DFT results

PBEsol predicts that indium replacing silicon in Ge$_5$Si (space group P31m, #157) (sublattice concentration 1/6) has a theoretical gap between filled and empty levels of 0.000 eV. r2SCAN predicts that the (001) surface of HfNb2Sb (space group Cmcm) (5.3 Å film) has a theoretical band gap of 0.00 eV. HLE16 predicts that a (010) slab of In$_2$AlNP$_2$ (space group Imm2, #44) (7.9-Å-thick slab) has an ionization potential of 5.73 eV. HSE06+D3(BJ) gives aluminum replacing tin in ZrSnS$_2$Se$_2$ (space group P-3m1, #164) (sublattice concentration 1/4) a theoretical widest gap near the Fermi level of 0.549 eV and a theoretical gap between filled and empty levels of 0.000 eV. LDA predicts that a neutral nickel vacancy defect in NiCuAl$_4$ (space group P-3m1, #164) (24-atom supercell) has a density of states within about 0.4 eV of the Fermi level of 0.388 states/eV per atom. PBEsol gives ordered SrAs$_{1.5}$P$_{1.5}$ (space group Cm, #8) a reflectance at 589 nm of 42.78 %, a refractive index at 589 nm of 4.237, an extinction coefficient at 589 nm of 1.481, a refractive index at 193 nm of 1.470 and an extinction coefficient at 193 nm of 2.366. PBEsol predicts that ordered ZnTe$_{0.5}$Se$_{0.5}$ (space group Pmc2$_1$, #26) has a bulk modulus of 57 GPa. r2SCAN predicts that a neutral gallium-on-magnesium antisite (12-fold site) in Mg$_6$CuGa$_2$ (space group P-62m, #189) (27-atom supercell) has a density of states within about 0.4 eV of the Fermi level of 0.358 states/eV per atom. HSE06 predicts that calcium replacing magnesium in NaMgIrH$_6$ (space group F-43m, #216) (sublattice concentration 1/4) has a theoretical widest gap near the Fermi level of 4.650 eV and a theoretical gap between filled and empty levels of 4.650 eV. PBEsol predicts that a (100)-oriented slab of Ta$_4$W (approximately 7 Å thick, {210} in cubic notation, with niobium replacing the outermost tantalum) has a mean distance to the nearest neighbour of 2.694 Å, a height between the outermost atoms of 6.135 Å and a distance from a replaced site to the nearest atom of the rest of the film of 2.646 Å. PET-OMat-S+D3(BJ) (machine-learned potential) predicts that a neutral aluminum vacancy defect (next to 1 P and 3 Sb) in ordered In$_{0.6}$Al$_{0.4}$P$_{0.8}$Sb$_{0.2}$ (space group Cm, #8) (30-atom supercell, referenced to the pure elements) has a formation energy of 2.06 eV. r2SCAN gives tellurium replacing iodine (site 1 of 4) in Rb$_2$FeI$_4$ (space group P2$_1$, #4) (sublattice concentration 1/16) a theoretical widest gap near the Fermi level of 0.580 eV and a theoretical gap between filled and empty levels of 0.580 eV. As measured, PdGa (P213) has a volume of 14.68 Å³/atom (295 K, diffraction). PET-OMat-S (machine-learned potential) predicts that FeSi-type PdGa has a volume of 15.3 Å³ per atom. r2SCAN+rVV10 predicts that a neutral strontium vacancy defect in SrNi$_2$Si$_2$ (space group I4/mmm, #139) (25-atom supercell, referenced to the pure elements) has a formation energy of 3.82 eV. PBEsol predicts that a (110) slab of ZnSnBi$_2$ (space group I-42d, #122) (9.1-Å-thick slab) has a surface energy of 0.42 J/m². r2SCAN gives gallium replacing arsenic in Pt$_5$NiAs (space group Pmmm, #47) (sublattice concentration 1/4) (remark: doubtful: the cells may be in different spin or electronic states, so their differences needn't come from the stated change) a density of states within about 0.4 eV of the Fermi level of 0.691 states/eV per atom and a largest spin moment on one atom of 1.339 μB.